YTaO4 in Cmc21, orthorhombic, cell parameters taken from BiTaO4; r²SCAN; calculated smallest direct gap: 4.276 eV [measured: unstrained YTaO4 (C2/c): optical gap = 5.0 eV (single crystal, absorption edge from Tauc plots of polarized transmittance)]